With HSE06, we obtain for an Al-for-Si substitution (site 2 of 4) in RuSi$_4$P$_4$ (space group #1) (1/16 substitution) a calculated largest gap near E$_F$ of 1.830 eV and a calculated electronic gap between occupied and empty levels of 0.000 eV. As measured, undoped RuSi4P4 (P1) has a band gap of 1.9 eV (powder, diffuse reflectance).

Calculations on a Cr-for-Sn substitution in cubic SnBaO$_3$ (space group #221) (1/8 substitution) with PBEsol (remark: doubtful) yield a calculated largest gap near E$_F$ of 1.038 eV. Experimentally, undoped SnBaO3 (cubic perovskite, Pm-3m) has a band gap of 3.17 eV (single crystal, 5 K, optical absorption).